compound	space group	case	functional	remark	volume per atom [A^3/atom]	experiment
HfZr2TiSe8	P2/m	-1% biaxial strain in the (100) plane	r2SCAN+D3(BJ)	-	24.1	-
intermetallic IrPt	R3̄m	-1.5% (101̄0) biaxial strain	PBEsol	-	14.3	-
WGeSi	Cmcm	+2% (010) biaxial strain	LAK	-	14.9	-
intermetallic YbPd₂Pb₂	I4/mmm	at 4.5 GPa	r²SCAN	-	23.4	-
TiMoS₂Se₂	P3m1	+0.5% uniaxial deformation along [112̄0]	LDA	-	18.7	-
Pb₅S₄Te	I4̄m2	-	PBEsol	-	36.9	-
tungsten vanadium sulfide WVS₄	P6̄m2	-	PBE+D3(BJ)	-	16.9	-
Cd₃SeTe₂	Cm	+0.5% uniaxial deformation along [001]	MACE-MPA-0 (machine-learned potential)	-	34.5	-
Si₂CGe	P3m1	-0.75% uniaxial deformation along [0001]	PBE	-	15.4	-
indium aluminum oxide InAl₃O₆	R3	-1.2% (0001) biaxial strain	PBEsol	-	9.3	-
lithium titanium tungsten oxide Li₂TiWO₆	R3	-1.5% uniaxial deformation along [0001]	PBE	-	10.3	-
BaSnO2	P4mm	-	rVV10	doubtful	19.0	-
Te2SO9	Cmmm	at 8 GPa	r²SCAN	-	12.2	-
β-SbO2	C2/c	-	PBEsol	-	12.8	volume 12.66 Å³/atom (diffraction)
TaSbO₅	Pm	-3% (001) biaxial strain	PBEsol	-	13.0	-
ZrSi₄GeN₈	I4̄	-	r²SCAN	-	10.7	-